Simulation summary

[MACE-MPA-0 (machine-learned potential)] α-ferrous sulphate: atomic volume = 12.3 Å^3/atom [expt.: FeSO4 (Pnma): volume 11.81 Å³/atom (293 K, diffraction)]
[PBE] CdTe2Zn [P3m1], (3+3) SL: atomic volume = 32.9 Å^3/atom
[r2SCAN] rock-salt scandium(III) nitride: atomic volume = 11.4 Å^3/atom [expt.: volume 10.94 Å³/atom (diffraction)]
[AM05] AgAu2NaO2 [Cmme], (1+1) SL: atomic volume = 18.0 Å^3/atom
[PBE] AlGaSb2 [R3m]: atomic volume = 30.0 Å^3/atom
[revPBE] NbP2Re [Pmm2]: atomic volume = 15.2 Å^3/atom
[LDA] NiPtSi2 [Pmn2_1]: atomic volume = 13.2 Å^3/atom
[LDA] AsGePZn [P-4], (2+2) SL: atomic volume = 20.9 Å^3/atom
[rigid-ion Morse (force field)] TiSnO4 [Pmma], 2 + 2 superlattice: atomic volume = 12.3 Å^3/atom
[PBEsol] AlInN2Ti4 [P-3m1], (2+2) SL: atomic volume = 13.5 Å^3/atom
[PET-OMAD-S (machine-learned potential)] GePb2Sn [P3m1]: atomic volume = 34.8 Å^3/atom
[LDA] BaHf2O6Sr [P4/mmm]: atomic volume = 13.7 Å^3/atom